First-principles data

crystal, space group, system, method, remark, result, lab value
Ga₂NP, Pmn2₁, -, r2SCAN, without LO-TO splitting, highest optical phonon frequency at Γ 580 cm^-1, -
ScI3, R-3, -1.5% biaxial strain in the (0001) plane, HSE06+D3, -, theoretical band gap 3.06 eV, -
Zr₂TiS₃H₃Cl₃, Cm, -, optPBE-vdW, -, "theoretical direct gap Eg,dir 1.614 eV", -
Ru₂SiP, P4/mmm, -, r2SCAN, -, density 8.653 g/cm³; average nearest-neighbor distance 2.529 Å; unit-cell edge length a 2.929 Å; c lattice constant 5.845 Å; average of the 14 shortest interatomic distances from the Si site 2.696 Å, -
IrNiSi₂, Pmm2, -, vdW-DF2, -, enthalpy of formation -0.20 eV/atom, -
LaAuCdGe₂, I4̄m2, -, PBEsol, -, enthalpy of formation -0.53 eV/atom, -
Zr₃N₄, C2/m, -, MACE-MPA-0 (machine-learned potential), -, enthalpy of formation -1.54 eV/atom, -
Y₃ZnIn₂, P4/mmm, -, LDA, -, DOS near EF (about ±0.4 eV) 0.653 states/eV per atom, -
Ta₂Co, I4/mcm, -, rVV10, -, volume 15.9 Å³/atom, volume 15.49 Å³/atom (diffraction)
Pt2Te, P63/mmc, -, HISS, -, theoretical band gap 0.00 eV, -
MgTiGa₂, P4/mmm, -, HSE03, without LO-TO splitting, highest optical phonon frequency at Γ 325 cm^-1, -
K3Ca2F7, I4/mmm, -, r²SCAN+D3(BJ)-ATM, -, electron effective mass 0.59 m0, -
BaSm₂O₃, P3̄m1, -, PBEsol, -, DOS near EF (about ±0.2 eV) 2.727 states/eV per atom; spin polarization around the Fermi energy 94.71 %; Hill shear modulus 61.48 GPa; Young's modulus (Voigt–Reuss–Hill average) 154.2 GPa; C11 183.3 GPa; C12 57.86 GPa, -
W₂Mo₂Si₇Ge, I4mm, -, HISS+SOC, -, volume 13.3 Å³/atom, -
Ba₃GaO, Pm3̄m, -, r2SCAN, -, density 5.166 g/cm³; average nearest-neighbor distance 2.939 Å; unit-cell edge length a 5.428 Å; average of the 2 shortest interatomic distances from the Ba site 2.714 Å, -
LiNaNb₂S₆, Pmm2, -, PBEsol+DMFT, -, largest local d moment surviving at long times in the paramagnet 0.014 μ_B; highest instantaneous on-site magnetic moment of the d electrons 1.645 μ_B, -
ZrNbIn, I4mm, -, r2SCAN, -, density 7.940 g/cm³; average nearest-neighbor distance 2.982 Å; unit-cell edge length a 3.600 Å; c lattice constant 9.646 Å; average of the 14 shortest interatomic distances from the Zr site 3.214 Å, -
GePb₈C, R3m, -, PBEsol, -, volume 34.2 Å³/atom, -
NaLi₂LaBi₂, P3̄m1, -, r2SCAN, -, theoretical band gap 0.52 eV, -
Mg₂Zn₅STe₆, R3m, -, PET-OMat-S (machine-learned potential), -, lowest zone-center optical phonon frequency (negative if imaginary) 20.48 cm^-1, -
AcCuTeO₆, P312, -, AM05+U, -, magnetic moment per atom 0.22 μB/atom, -
IrRh₂Pt, I4̄m2, -, LDA, without LO-TO splitting, highest optical phonon frequency at Γ 235 cm^-1, -
CrFe2Pd2, I4/mmm, -, LDA, doubtful: the result may owe much to the strain of another method's geometry, magnetic moment per atom 0.72 μB/atom, -
TiSi2C3, Pmm2, -, r2SCAN, -, theoretical band gap 1.48 eV, -